PET-OMAD-S (machine-learned potential) gives NaTl-type GaLi a vL (polycrystal) of 4.272 km/s, a polycrystalline shear wave velocity of 2.438 km/s and a ΘD (elastic) of 330.2 K. PBEsol gives AuCu3-type lanthanum tristannide a vL (polycrystal) of 3.720 km/s, a polycrystalline shear wave velocity of 2.056 km/s and a ΘD (elastic) of 228.8 K. Measurements on it find a Debye temperature of 205 K (calorimetric, experimental value quoted from Bucher et al.). PBE+D3(BJ) predicts that Zn₃Na (Pm-3m) has a vL (polycrystal) of 3.605 km/s, a polycrystalline shear wave velocity of 1.867 km/s and a ΘD (elastic) of 242.9 K. PET-OMAD-S (machine-learned potential) predicts that NaCl-type scandium monobismuthide has a vL (polycrystal) of 3.618 km/s, a polycrystalline shear wave velocity of 2.085 km/s and a ΘD (elastic) of 232.2 K. PET-OMAD-S (machine-learned potential) gives rock salt caesium fluoride (at 3 gigapascals) a vL (polycrystal) of 3.270 km/s, a polycrystalline shear wave velocity of 1.540 km/s and a ΘD (elastic) of 179.2 K. In experiments on CsF (Fm-3m) at ambient pressure, the Debye temperature is 245 K (from measurements near half the Debye temperature). PBEsol predicts that B3 aluminum monophosphide (+1% strain applied along the [111] axis) has a vL (polycrystal) of 7.904 km/s, a polycrystalline shear wave velocity of 4.436 km/s and a ΘD (elastic) of 536.5 K. In the lab, unstrained AlP (F-43m) shows a Debye temperature of 687 K (300 K). PET-OMAD-S (machine-learned potential) gives B1 sodium hydride a vL (polycrystal) of 5.680 km/s, a polycrystalline shear wave velocity of 3.551 km/s and a ΘD (elastic) of 485.8 K. PBEsol gives Na4IBr3 (Pm-3m) a vL (polycrystal) of 3.191 km/s, a polycrystalline shear wave velocity of 1.800 km/s and a ΘD (elastic) of 196.3 K.